First-principles data

Cd6Hg2PS7 (Imm2), far pair / DFT (LDA) / calculated largest spacing between adjacent energy levels near the Fermi level 0.286 eV / calculated E_LUMO − E_HOMO 0.000 eV
CdIn4As4Se (R3m) / DFT-HSE06 / calculated largest spacing between adjacent energy levels near the Fermi level 0.410 eV / calculated E_LUMO − E_HOMO 0.410 eV
Ag2In2SiS6 (Cc), neutral sulfur vacancy (site 1 of 6), 44-atom cell / DFT-HSE06 / calculated largest spacing between adjacent energy levels near the Fermi level 2.379 eV / calculated E_LUMO − E_HOMO 2.379 eV; vs observed: undoped Ag2In2SiS6 (monoclinic, Cc): band gap = 2.41 eV
scandium gallium aluminum nitride ScGaAl2N4 (Cmmm) / DD-RSH-CAM / calculated largest spacing between adjacent energy levels near the Fermi level 3.935 eV / calculated E_LUMO − E_HOMO 3.935 eV
GaPSe4 (P-42c) / HISS / calculated largest spacing between adjacent energy levels near the Fermi level 2.874 eV / calculated E_LUMO − E_HOMO 2.874 eV
Sb2Se2Te (R3m), silicon on the tellurium site, 14.3% Si / TM / calculated largest spacing between adjacent energy levels near the Fermi level 0.268 eV / calculated E_LUMO − E_HOMO 0.051 eV
beta-GaSe, niobium on the gallium site, 1 in 16 / HSE06+D3(BJ) / calculated largest spacing between adjacent energy levels near the Fermi level 1.394 eV / calculated E_LUMO − E_HOMO 1.394 eV / total spin moment m_s of the cell 2 Bohr magnetons / largest local magnetic moment (spin contribution) 1.387 Bohr magnetons; vs observed: undoped GaSe (P63/mmc): band gap = 2.01 eV (295 K, photoluminescence peak)
α-PbO2-type GeO2 (Pbcn), selenium on the oxygen site, 1 in 16 / DD-PBE0 / calculated largest spacing between adjacent energy levels near the Fermi level 2.481 eV / calculated E_LUMO − E_HOMO 2.481 eV; vs observed: undoped GeO2 (rutile, P42/mnm): band gap = 4.68 eV (10 K, optical absorption)